{"compound": "guanajuatite (Bi2Se3)", "system": "under biaxial strain of +1.5% in the (001) plane", "method": "HSE", "calculated direct band gap [eV]": 1.432, "observed": "unstrained Bi2Se3 (trigonal layered, R-3m): band gap = 0.2 eV (optical measurement)"}
{"compound": "Pb3SnTe4", "space_group": "No. 12", "system": "under biaxial strain of -1% in the (001) plane", "method": "HSE", "calculated direct band gap [eV]": 0.874}
{"compound": "Ca2BiI", "space_group": "No. 156", "method": "GGA-PBEsol", "calculated direct band gap [eV]": 1.478}
{"compound": "CSe2", "space_group": "No. 33", "method": "HSE", "calculated direct band gap [eV]": 3.033}
{"compound": "Ca4Bi2O", "space_group": "I4/mmm", "method": "DD-r2SCANH", "calculated direct band gap [eV]": 1.946}
{"compound": "CuGaTeS", "space_group": "Cc", "system": "-1% biaxial strain in the (001) plane", "method": "HSE", "calculated direct band gap [eV]": 1.748, "E(ε) − E(0) [meV atom⁻¹]": 1.195, "⟨σ∥⟩ (tension positive) [GPa]": -0.817}
{"compound": "In2CS", "space_group": "No. 122", "system": "+1.5% strain applied along the [110] axis", "method": "HSE", "calculated direct band gap [eV]": 1.494, "median energy of optical excitations [eV]": 5.877, "E(ε) − E(0) [meV atom⁻¹]": 1.536, "tension-positive uniaxial stress [GPa]": 1.543}
{"compound": "Sr2HgAsSb", "space_group": "No. 36", "system": "under biaxial strain of +0.5% in the (001) plane", "method": "evGW0@r2SCAN", "calculated direct band gap [eV]": 0.335}